DFT results

Compound & Symmetry & Case & Theory & Remark & Result & observed \\
\hline
Bi3Se4 & R-3m & -3% biaxial strain in the (0001) plane, other dimensions held & r2SCAN+D3(BJ) & - & density of electronic states g(E) within roughly 0.2 eV on either side of the Fermi level 0.453 states/eV per atom; E(ε) − E(0) 19.83 meV/atom; mean in-plane stress (negative in compression) -3.665 GPa & - \\
ScAl3BN5 & Cm & on the lattice of GaAl3BN5 & r²SCAN & - & average electron effective mass 0.58 mₑ & - \\
In4Te3 & Pnnm & - & r²SCAN & - & volume per atom 33 Å³ per atom & volume = 31.62 Å³/atom (diffraction) \\
stannite Cu2GeS4Zn & I-42m & - & HSE03 & - & calculated energy band gap 1.5 eV & band gap = 2.25 eV (stannite, 300 K, direct) \\
Ge2Ir3Nb3Si & P-62m & - & mBEEF & doubtful: it includes the strain energy of another functional's geometry & formation energy from the elements -0.6 eV/atom & - \\
C6H8B2O4 & P-1 & - & evGW@r2SCAN & - & calculated energy band gap 6.5 eV & - \\
AlCLu & Cmcm & - & PET-MAD-S 1.6 (machine-learned potential) & without LO-TO splitting & highest-frequency Γ mode without LO–TO splitting 627 cm^-1 & - \\
CdCl2SSr & P2/m & - & rVV10 & - & K_0 28 GPa & - \\
PdAgSn & P4/nmm & - & HSE06 & - & calculated energy band gap 0.0 eV & - \\
BiFeGa2O6 & R3 & using the BiIn2FeO6 cell parameters & HSE06 & - & C11 74.16 GPa; C12 87.99 GPa; C13 27.42 GPa; C33 -160.8 GPa; C44 4.84 GPa; maximum site-projected spin moment 4.087 μB & - \\
rock-salt HfN & Fm-3m & +2.4% uniaxial strain along [111] & TASK & - & calculated energy band gap 0.0 eV & unstrained HfN (Fm-3m): band gap = 0 eV (a metal, no gap) \\
Rb4MoS4 & P-43m & +1.2% shear strain between [110] and [001] & HSE06@PBE & - & net magnetic moment μ 0.2 Bohr magnetons per atom & - \\
AlBiTe & Pnma & - & GGA-PBEsol & doubtful: it relaxed to a cell whose proportions differ from the given one's by over 8% & volume per atom 31 Å³ per atom & - \\
Cr3V2 & I4/mmm & - & GGA-PBEsol & - & density of electronic states g(E) within roughly 0.2 eV on either side of the Fermi level 0.636 states/eV per atom & - \\
Ag2O3Si & P212121 & +0.8% [010] uniaxial strain & r²SCAN & - & hole effective mass m_h* harmonically averaged over directions 2.090 mₑ; E(ε) − E(0) 0.055 meV/atom; uniaxial stress σ (positive in tension) 0.256 GPa & - \\
KHfTe2 & R3m & - & HSE06 & - & calculated energy band gap 0.0 eV & - \\
CsKCu2C4 & P4/mmm & +1.5% biaxial strain in the (001) plane, other dimensions held & HSEsol & - & calculated lowest direct bandgap 3.095 eV & - \\
eta-O3U & - & - & LDA+U & - & volume per atom 13 Å³ per atom & O3U (Pm-3m): volume = 17.82 Å³/atom (diffraction) \\
C28H32CdO9 & C2 & at 3 GPa & LDA & - & average electron effective mass 2.60 mₑ & - \\
NaO2Sb & C2/c & - & HSE06 & doubtful: it relaxed to a cell whose proportions differ from the given one's by over 8% & average electron effective mass 0.45 mₑ & - \\
Al16Ca3Mg & Pm & - & GGA-PBEsol & - & density 2.402 g/cc; average nearest-neighbour interatomic distance 2.736 angstrom; lattice parameter along the a axis 6.857 angstrom; b 5.740 angstrom; cell length c 10.61 angstrom; angle β between the conventional lattice vectors a and c 107.4 deg & - \\
Hf4MgN2Te & P-6m2 & - & GGA-PBEsol & - & calculated energy band gap 0.0 eV & - \\
Ca2Rh3Zn & R-3m & +2% uniaxial strain along [0001] & PET-MAD-S 1.6 (machine-learned potential) & - & volume per atom 18 Å³ per atom & - \\
In3Te2 & R-3m & - & HSE06 & - & density of electronic states g(E) within roughly 0.2 eV on either side of the Fermi level 0.316 states/eV per atom & - \\
AuFeTi4 & P4/mmm & - & GGA-PBEsol & - & density of electronic states g(E) within roughly 0.2 eV on either side of the Fermi level 0.614 states/eV per atom & - \\
Fe2Pu & P63/mmc & - & GGA-PBEsol & - & lowest Γ-point phonon frequency excluding acoustic modes (imaginary reported as negative) -57.91 cm^-1 & - \\
Ba4Ge4MgSr3 & Pm & +2.25% biaxial strain parallel to (001) & HSE06 & - & first-shell Ge bond distance (max.) 3.859 angstrom; strain perpendicular to the (001) plane -2.289 % & - \\
C2NbW & Pmm2 & +3% [100] uniaxial strain & r²SCAN & - & density of electronic states g(E) within roughly 0.4 eV on either side of the Fermi level 0.513 states/eV per atom; E(ε) − E(0) 22.30 meV/atom; uniaxial stress σ (positive in tension) 21.55 GPa & - \\
Ba3CaAg4Se2Te2F4 & I4mm & +2.4% biaxial strain in the (001) plane & GGA-PBEsol & - & E(ε) − E(0) 4.103 meV/atom; mean in-plane stress (negative in compression) 1.195 GPa & - \\
Hf6NO & P3 & - & MACE-MPA-0 (machine-learned potential) & - & G_VRH 65.32 GPa; VRH Young's modulus 172.8 GPa; highest phonon frequency at q = 0 for the cell used in the calculation 478.9 cm^-1; energy difference ΔE with respect to the R-3 ordered configuration -1.345 meV/atom; Hill-averaged Poisson ratio 0.323; polycrystalline P-wave velocity 4.347 km/s & - \\
HgMg2Se4Zn & Cm & -2% [100] uniaxial strain & r²SCAN & - & calculated lowest direct bandgap 1.571 eV & - \\
Ga2In2STe3 & P3m1 & - & HLE17 & - & calculated energy band gap 0.7 eV & - \\